Calculated properties

Within PET-MAD-S 1.6 (machine-learned potential), Na2HfF6 (P-31m) is found to have an average volume per atom of 13.6 Å³/atom.
Within HSE, TiRh2Al3 (P4/mmm) is found to have an average volume per atom of 14.1 Å³/atom.
MgHg3Se2Te2 (R3m, no. 160) was studied in HSE, where its average volume per atom equals 31.7 Å³/atom.
Within LDA, K2GaInO4 (potassium gallium indium oxide) (P2/m, no. 10) is found to have an average volume per atom of 12.9 Å³/atom.
ordered AlAs0.25Sb0.75 (P-4m2, no. 115) was studied in TPSS, where its average volume per atom equals 28.1 Å³/atom.
FeSnSi (iron tin silicide) (I4/mmm, no. 139) was studied in GAM, where its average volume per atom equals 15.3 Å³/atom.
Within TM, BeCu2Br4 (beryllium copper bromide) (I-42m, no. 121) is found to have an average volume per atom of 22.8 Å³/atom.
CsKAuAs (P21/m) (at 2 GPa) was studied in PET-OMAD-S+D3(BJ) (machine-learned potential), where its average volume per atom equals 27.3 Å³/atom.
TiMo2 intermetallic (Cmmm, no. 65) was studied in GGA-PBEsol, where its average volume per atom equals 15.3 Å³/atom.
Within SevenNet-l3i5 (machine-learned potential), LaHf3 intermetallic (P-6m2, no. 187) is found to have an average volume per atom of 25.4 Å³/atom.
Within PET-OMat-S (machine-learned potential), TiGe3C4 (R3m, no. 160) is found to have an average volume per atom of 12.5 Å³/atom.
Ti5Ru (Cmmm) was studied in SOGGA, where its average volume per atom equals 15.7 Å³/atom.
Within LDA, InGaS3 (indium gallium sulfide) (Cmc21, no. 36) is found to have an average volume per atom of 21.4 Å³/atom.
Within AM05, LaZrAg2Sb2 (P-3m1) is found to have an average volume per atom of 22.9 Å³/atom.
Within r2SCAN+D4+SOC, ordered InAs0.8Sb0.2 (R3m, no. 160) is found to have an average volume per atom of 29.5 Å³/atom.
Within r²SCAN, LuSc2Co3C6 (lutetium scandium cobalt carbide) (C2, no. 5) is found to have an average volume per atom of 10.7 Å³/atom.
zinc-blende GaAs (F-43m) was studied in bond-order (force field), where its average volume per atom equals 22.7 Å³/atom. As measured, GaAs (F-43m) has a volume of 22.59 Å³/atom (diffraction).
SnZnLi2Se2Te2 (C2, no. 5) was studied in HSE, where its average volume per atom equals 27.7 Å³/atom.
Pd3Cu5 (Cmmm) (+1.6% uniaxial strain along [001]) was studied in SevenNet-0 (machine-learned potential), where its average volume per atom equals 13.4 Å³/atom.
V2Ta2CN (Imm2, no. 44) was studied in GGA-PBEsol, where its average volume per atom equals 12.3 Å³/atom.
In3AlGaSb5 (indium aluminum gallium antimonide) (Cm, no. 8) was studied in r²SCAN, where its average volume per atom equals 32.6 Å³/atom.
Within r2SCAN+D3(BJ)-ATM, V2Al intermetallic (Cmcm, no. 63) (at p = 3 GPa) is found to have an average volume per atom of 13.5 Å³/atom.
Within LDA, palmierite-type Nb2Ba3O8 is found to have an average volume per atom of 16.3 Å³/atom. As measured, it has a volume of 17.29 Å³/atom (diffraction).
Cs2PtSSe (Imm2) was studied in LDA, where its average volume per atom equals 28.2 Å³/atom.